First-principles data

crystal & symmetry & case & theory & remark & electron effective mass [m_0] & experimental value \\
\hline
Li1 Nb1 S3 & R3c & - & PBE & - & 0.64 & - \\
Bi2 Sb4 Te9 & C2/m & isolated sheet, 1L & PBE+D3(BJ) & - & 0.10 & - \\
Al1 As12 B10 In1 & Cm & - & r2SCAN & - & 0.31 & - \\
B1 Ga3 P4 & P$\bar{4}$3m & - & PBEsol & - & 0.28 & - \\
SnGe2Si3C6 & P-62m & - & GFN1-xTB (tight binding) & - & 0.61 & - \\
3R-molybdenum(IV) selenide & - & - & rev-vdW-DF2 & - & 0.59 & MoSe2 (1H monolayer, P63/mmc): electron mass = 0.8 m_e (monolayer, temperature dependence of Shubnikov-de Haas oscillation amplitude) \\
Hf1 O14 Sn1 Ti2 Y4 & C2/m & - & PBE & doubtful & 1.75 & - \\
Hf2ZrTiO8 & I-4 & - & SCAN & - & 2.86 & - \\
Ba2 Cd1 O2 Se2 Zn1 & Pm & - & PW91 & - & 0.28 & - \\
Al4 In2 O12 W1 & P1 & - & r2SCAN & doubtful & 3.13 & - \\
Ba3 S6 Sr1 & Imm2 & - & PBEsol+D3(BJ) & - & 0.55 & - \\
Ge1 O8 Si1 Sn2 & P1 & - & r2SCAN & - & 0.54 & - \\